{"formula": "Pd4SiGe", "sg": "P-6m2", "xc": "PET-OMat-S (machine-learned potential)", "formation energy from the elements [eV atom⁻¹]": -0.5}
{"formula": "Pb2HfZrO6", "sg": "I4mm", "xc": "LDA", "hole effective mass (harmonic mean over directions) [m_e]": 0.556}
{"formula": "tungsten disulfide (WS2)", "sg": "P6_3/mmc", "case": "biaxial ε∥ = -1.2%, (0001) plane", "xc": "PET-MAD-S 1.6+D3(BJ) (machine-learned potential)", "strain-induced change in total energy [meV per atom]": 5.355, "avg. in-plane stress (+ = tension) [GPa]": -4.024}
{"formula": "AlGaAsP", "sg": "Pmm2", "case": "biaxial ε∥ = -1.2%, (010) plane", "xc": "r²SCAN+rVV10", "CBM effective mass [m_e]": 0.35}
{"formula": "Ag6TeSe5", "sg": "P3m1", "xc": "PET-OMat-S (machine-learned potential)", "volume [Å3/atom]": 27}
{"formula": "FeSi-type ruthenium monosilicide", "case": "uniaxial [001] strain of -0.75%", "xc": "PBE", "calculated density [g/cc]": 8.073, "mean NN distance [Å]": 2.399, "shortest Ru–neighbor distance in the first coordination shell [Å]": 2.399, "distance from Ru to its farthest first-shell neighbor [Å]": 2.904, "mean lateral strain ε_lat [%]": 0.282, "measured": "unstrained RuSi (cubic, T^4, P213): density 8.3 g/cm³"}
{"formula": "RuPdSi2", "sg": "P21", "xc": "PBEsol", "volume [Å3/atom]": 13}
{"formula": "SnGe", "sg": "P6_3mc", "xc": "PBE", "volume [Å3/atom]": 30}
{"formula": "Sn2BiPCl2", "case": "sheet", "xc": "PBEsol", "remark": "doubtful", "E_vac − E_CBM [eV]": 4.2}
{"formula": "Tl2ClBr", "sg": "R-3m", "xc": "PET-OMat-S (machine-learned potential)", "bulk modulus B0 [GPa]": 18}
{"formula": "B4P2AsSb", "sg": "Cm", "xc": "PBEsol", "volume [Å3/atom]": 14}
{"formula": "NaCl-type tin selenide", "xc": "r2SCAN", "bulk modulus B0 [GPa]": 54, "measured": "SnSe (alpha-SnSe, GeS type, orthorhombic Pnma): bulk modulus 31.1 GPa (synchrotron powder XRD in DAC)"}